1. hexagonal Mn3Ni3GeP2 (P-6): DFT-r2SCAN magnetic moment 1.09 Bohr magnetons per atom
2. monoclinic TlTi5S8 (C2/m), +1.2% biaxial strain parallel to (001): DFT-r2SCAN unit-cell parameter a 18.03 Å, cell length b 3.473 Å, c 8.802 Å, ρ_calc 4.365 g/cm^3, average nearest-neighbor distance 2.497 Å, d_min(S–first shell) 2.390 Å
3. NaCl-type indium monotelluride, P = 1 GPa: PBE+D3(BJ) V/N 28.7 Å^3/atom; vs measured: InTe (Fm-3m) at ambient pressure: volume 29.22 Å³/atom (diffraction)
4. tetragonal tungsten dioxide (P42/mnm), fixed SnO2 cell: DFT-PBE elastic modulus C33 162.2 GPa, elastic modulus C44 89.99 GPa, VRH Poisson's ratio 0.334, polycrystalline P-wave velocity 5.138 km/s, transverse elastic wave velocity in the polycrystal 2.563 km/s, Debye temperature derived from elastic moduli 368.2 K
5. CaCd2P2 (P-3m1): MACE-MPA-0 (machine-learned potential) V/N 23.0 Å^3/atom; vs measured: volume 22.28 Å³/atom (diffraction)
6. orthorhombic BaSrZr2O6 (Amm2), +2.4% biaxial strain parallel to (001): HSE06@PBE calculated E_gap 4.87 eV
7. hafnium disulfide, freestanding sheet, under an in-plane biaxial strain of +1.5%: DFT-PBE E_vac − E_VBM 6.50 eV
8. Cu2AlGaO4 (P-3m1), -1% biaxial strain in the (0001) plane: WC (remark: doubtful) hole effective mass (harmonic mean over directions) 3.577 m₀
9. InAgO (P-42m): DFT-PBEsol lowest optical phonon frequency at Γ (imaginary shown as negative) -67.17 cm^-1
10. tetragonal Sr2RuSnO6 (I4/m): RPBE magnetic moment 0.20 Bohr magnetons per atom
11. monoclinic Ge3Si3N8 (Pm), uniaxial [001] strain of -0.5%: DFT-PBEsol hole effective mass (harmonic mean over directions) 1.201 m₀, strain energy per atom 0.266 meV/atom, applied uniaxial stress (σ > 0 for tension) -1.180 GPa
12. orthorhombic Ag5CuIn2 (Pmm2), sheared by +5.4% between the [100] and [001] axes: DFT (LDA) DOS within ~0.2 eV of E_F 0.334 states/eV per atom
13. monoclinic Ni2Cu3 (C2/m), ε_biax = -4.5% in the (001) plane, all other strains zero: DFT-r2SCAN average nearest-neighbor distance 2.384 Å, d_min(Cu–first shell) 2.387 Å, longest center-to-vertex distance in the Cu coordination polyhedron 2.502 Å
14. orthorhombic VNbO4 (Cmmm), -2% biaxial strain parallel to (100): AM05 calculated E_gap 0.00 eV
15. orthorhombic Li2AgCl3 (Immm): DFT-PBEsol enthalpy of formation -1.37 eV atom⁻¹
16. AsTaO4 (Cmmm), at 3 GPa: DFT (LDA) V/N 11.7 Å^3/atom